First-principles data

GaAl3PAsSb2 (Amm2) by r2SCAN => unit cell dimension a 4.150 Å, cell length b 8.293 Å, unit-cell parameter c 11.75 Å, theoretical density 4.106 g/cc, mean nearest-neighbour (NN) spacing 2.490 Å
Al2In2P3As (R3m) by r2SCAN => unit cell dimension a 4.051 Å, unit-cell parameter c 39.90 Å, theoretical density 3.966 g/cc, mean nearest-neighbour (NN) spacing 2.444 Å, minimum distance from In to its nearest neighbors 2.518 Å, longest In bond length in the first coordination shell 2.563 Å
AlPS3Se (P1) by r2SCAN => unit cell dimension a 5.640 Å, cell length b 5.746 Å, unit-cell parameter c 5.917 Å, theoretical density 2.705 g/cc, mean nearest-neighbour (NN) spacing 2.119 Å
Ni5SiP (P4/mmm) by r2SCAN => unit cell dimension a 3.562 Å, unit-cell parameter c 6.021 Å, theoretical density 7.664 g/cc, mean nearest-neighbour (NN) spacing 2.286 Å
YSeI (Pmmn), under biaxial strain of -2% in the (001) plane by HSE06+D3 => unit cell dimension a 4.141 Å, cell length b 5.500 Å, unit-cell parameter c 9.444 Å, theoretical density 4.552 g/cc, mean nearest-neighbour (NN) spacing 2.860 Å, minimum distance from I to its nearest neighbors 3.016 Å
Al4NPAs2 (P-42m) by HSE06 => unit cell dimension a 5.276 Å, unit-cell parameter c 5.283 Å, theoretical density 3.418 g/cc, mean nearest-neighbour (NN) spacing 2.150 Å, minimum distance from N to its nearest neighbors 2.003 Å, longest N bond length in the first coordination shell 2.003 Å
Ti6O (P-31m) by r2SCAN => unit cell dimension a 5.103 Å, unit-cell parameter c 4.726 Å, theoretical density 4.723 g/cc, mean nearest-neighbour (NN) spacing 2.088 Å, minimum distance from O to its nearest neighbors 2.088 Å, longest O bond length in the first coordination shell 2.088 Å [observed: a = 5.13, c = 4.74 Å (diffraction)]
SnPbSr2O6 (P2_1/c), at a pressure of 12 GPa by HSE06 => unit cell dimension a 5.647 Å, cell length b 5.713 Å, unit-cell parameter c 9.797 Å, theoretical density 7.672 g/cc, mean nearest-neighbour (NN) spacing 2.113 Å, minimum distance from Sn to its nearest neighbors 2.022 Å
TaPtAl (F-43m) by r2SCAN => unit cell dimension a 6.035 Å, theoretical density 12.18 g/cc, mean nearest-neighbour (NN) spacing 2.613 Å
In3Au3Pd2 (P-62m) by r2SCAN => unit cell dimension a 7.215 Å, unit-cell parameter c 3.272 Å, theoretical density 12.93 g/cc, mean nearest-neighbour (NN) spacing 2.782 Å
zinc silicate phase II by r2SCAN => unit cell dimension a 7.012 Å, unit-cell parameter c 6.442 Å, theoretical density 4.673 g/cc, mean nearest-neighbour (NN) spacing 1.730 Å [observed: a = 7.007, c = 6.464 Å (diffraction structure refinement); Zn2SiO4 (willemite, R-3): density = 4 g/cm³]
Ge3Si2C (I-4m2) by r2SCAN => unit cell dimension a 3.697 Å, unit-cell parameter c 15.81 Å, theoretical density 4.395 g/cc, mean nearest-neighbour (NN) spacing 2.239 Å, minimum distance from Si to its nearest neighbors 2.340 Å, longest Si bond length in the first coordination shell 2.347 Å
titanite-type CaGe2O5 (C2/c) by r2SCAN => unit cell dimension a 6.558 Å, cell length b 8.787 Å, unit-cell parameter c 6.887 Å, theoretical density 4.832 g/cc, mean nearest-neighbour (NN) spacing 1.837 Å, lattice angle β of the conventional cell 113.2 deg [observed: CaGe2O5 (phase not stated): density = 4.86 g/cm³]
AlB3P2Sb2 (Cmm2) by r2SCAN => unit cell dimension a 7.168 Å, cell length b 7.324 Å, unit-cell parameter c 5.197 Å, theoretical density 4.442 g/cc, mean nearest-neighbour (NN) spacing 2.150 Å
Lu2Ac2Te5S (Cm), under biaxial strain of -1.6% in the (010) plane by r2SCAN => unit cell dimension a 13.74 Å, cell length b 4.352 Å, unit-cell parameter c 10.80 Å, theoretical density 7.582 g/cc, mean nearest-neighbour (NN) spacing 2.980 Å, minimum distance from Te to its nearest neighbors 2.895 Å
Cu4FeS4 (I-42m), at a pressure of 1.5 GPa by r2SCAN => unit cell dimension a 5.304 Å, unit-cell parameter c 10.47 Å, theoretical density 4.942 g/cc, mean nearest-neighbour (NN) spacing 2.278 Å, minimum distance from Cu to its nearest neighbors 2.274 Å, longest Cu bond length in the first coordination shell 2.291 Å
LaScGa2 (P4/mmm) by r2SCAN => unit cell dimension a 3.550 Å, unit-cell parameter c 7.123 Å, theoretical density 5.979 g/cc, mean nearest-neighbour (NN) spacing 2.996 Å, minimum distance from La to its nearest neighbors 3.275 Å, longest La bond length in the first coordination shell 3.561 Å
Fe6Al3VSi2 (Cmmm), +1.6% uniaxial strain along [001] by r2SCAN => unit cell dimension a 3.929 Å, cell length b 11.78 Å, unit-cell parameter c 5.729 Å, theoretical density 6.551 g/cc, mean nearest-neighbour (NN) spacing 2.397 Å, minimum distance from Al to its nearest neighbors 2.456 Å
SrCaRh4Sn4 (Cmmm), +3% uniaxial strain along [001] by r2SCAN => unit cell dimension a 6.209 Å, cell length b 11.26 Å, unit-cell parameter c 6.419 Å, theoretical density 7.505 g/cc, mean nearest-neighbour (NN) spacing 2.767 Å, minimum distance from Sn to its nearest neighbors 2.598 Å
Ti2VB2 (P4/mbm) by r2SCAN => unit cell dimension a 5.925 Å, unit-cell parameter c 3.155 Å, theoretical density 5.046 g/cc, mean nearest-neighbour (NN) spacing 2.148 Å
Ga6AlAsSb6 (Imm2) by HSE06 => unit cell dimension a 4.296 Å, cell length b 30.09 Å, unit-cell parameter c 6.072 Å, theoretical density 5.293 g/cc, mean nearest-neighbour (NN) spacing 2.603 Å, minimum distance from Al to its nearest neighbors 2.537 Å
Cr2TaN (Cmmm) by r2SCAN => unit cell dimension a 4.290 Å, cell length b 7.531 Å, unit-cell parameter c 2.865 Å, theoretical density 10.72 g/cc, mean nearest-neighbour (NN) spacing 1.985 Å
TiRh2Si (Fmmm) by r2SCAN => unit cell dimension a 5.563 Å, cell length b 5.564 Å, unit-cell parameter c 7.027 Å, theoretical density 8.606 g/cc, mean nearest-neighbour (NN) spacing 2.637 Å, average distance d_avg from Si to the 12 nearest atoms 2.685 Å
Hf2ZnN (R-3m), -1.2% biaxial strain in the (0001) plane by r2SCAN => unit cell dimension a 3.176 Å, unit-cell parameter c 20.82 Å, theoretical density 11.95 g/cc, mean nearest-neighbour (NN) spacing 2.389 Å, minimum distance from N to its nearest neighbors 2.231 Å, longest N bond length in the first coordination shell 2.231 Å
Rh2Ta (Cmmm), under biaxial strain of +1.6% in the (001) plane by r2SCAN => unit cell dimension a 3.974 Å, cell length b 12.19 Å, unit-cell parameter c 3.747 Å, theoretical density 14.16 g/cc, mean nearest-neighbour (NN) spacing 2.692 Å, minimum distance from Ta to its nearest neighbors 2.649 Å
CdSnTeO6 (P312) by r2SCAN => unit cell dimension a 5.284 Å, unit-cell parameter c 4.806 Å, theoretical density 6.496 g/cc, mean nearest-neighbour (NN) spacing 1.996 Å
Cu4MgP2 (P4_2/mnm) by r2SCAN => unit cell dimension a 7.116 Å, unit-cell parameter c 3.744 Å, theoretical density 5.963 g/cc, mean nearest-neighbour (NN) spacing 2.344 Å, minimum distance from Mg to its nearest neighbors 2.740 Å, longest Mg bond length in the first coordination shell 3.254 Å
Zn3BeTe3S (Cm) by r2SCAN => unit cell dimension a 8.219 Å, cell length b 8.253 Å, unit-cell parameter c 7.059 Å, theoretical density 5.249 g/cc, mean nearest-neighbour (NN) spacing 2.353 Å, lattice angle β of the conventional cell 125.0 deg
L12 Pd3Ti (Pm-3m) by r2SCAN => unit cell dimension a 3.893 Å, theoretical density 10.33 g/cc, mean nearest-neighbour (NN) spacing 2.753 Å, average distance d_avg from Pd to the 12 nearest atoms 2.753 Å [observed: a = 3.82 Å (diffraction)]
HfSrP2O8 (C2/m) by r2SCAN => unit cell dimension a 8.317 Å, cell length b 5.319 Å, unit-cell parameter c 7.528 Å, theoretical density 4.552 g/cc, mean nearest-neighbour (NN) spacing 1.660 Å, lattice angle β of the conventional cell 92.36 deg
Pt3Rh (Pmmm) by r2SCAN => unit cell dimension a 2.766 Å, cell length b 3.903 Å, unit-cell parameter c 5.537 Å, theoretical density 19.12 g/cc, mean nearest-neighbour (NN) spacing 2.737 Å
ZrAl7 (Fm-3m) by r2SCAN => unit cell dimension a 8.137 Å, theoretical density 3.454 g/cc, mean nearest-neighbour (NN) spacing 2.877 Å